Calculations on brownmillerite-type In2Sr2O5 (+1.6% uniaxial deformation along [100], cell otherwise fixed) with DFT-PBEsol yield a calculated energy band gap of 0.91 eV.
Calculations on CsCl-type ZrCu with PET-OMat-S (machine-learned potential) yield an average volume per atom of 17.4 Å³/atom.
Calculations on Ni5Gd (P6/mmm) with DFT-PBEsol yield a volumetric mass density of 9.514 g cm⁻³, an avg. NN distance rNN of 2.462 Å, an a-axis lattice constant of 4.824 Å, a cell parameter along the c axis of 3.903 Å and a mean radius of the first coordination shell around the nickel site of 2.402 Å. In the lab, it shows a density of 9.07 g/cm³ (CaCu5 type, X-ray density from lattice constants) and a = 4.909, c = 3.965 Å.
Calculations on SnZrSr2O6 (P4/mmm) with DFT-PBE (remark: doubtful) yield a harmonic mean of the directional hole effective masses of 1.395 m_e.